Simulation summary

PBE gives AlFeCoNi (I4/mmm) a magnetic moment of 1.05 μB/atom.

MACE-MPA-0 (machine-learned potential) gives La₂NiS₄ (I4/mmm) (remark: without LO-TO splitting) a highest zone-center phonon of 268 cm-1.

PBEsol gives the (001) surface of β-TaNO (P21/c) (10.2 Å film) a theoretical smallest direct gap of 1.792 eV. Experiment gives bulk TaNO (P21/c) a smallest direct gap of 2.67 eV (powder, optical).

r2SCAN predicts that a (101̄0)-oriented PtSeTe surface (P3̄m1) (10.2 Å thick film) has a work function of 5.10 eV.

PET-MAD-S 1.6 (machine-learned potential) predicts that substitutional Cd on the Zn site (Cd_Zn) in NiZnAl₄ (I422) (substitution level 1/4) has a substitution energy of 1.48 eV.

PBE0@PBE predicts that HfZr₂GeO₈ (Pm) has a theoretical widest gap near the Fermi level of 6.352 eV and a theoretical gap between filled and empty levels of 6.352 eV.

r2SCAN predicts that the (10-10) surface of BaMg2 (P63/mmc) (11.4 Å film) has a mean distance to the nearest neighbour of 3.311 Å, a distance between the film's outermost nuclei of 9.686 Å and a shortest distance between two atoms of 3.053 Å.

LDA gives a (010)-oriented ordered Zr₀.₅Ti₀.₅Si₂ surface (Amm2) (5.4 Å thick film) a work function of 4.65 eV.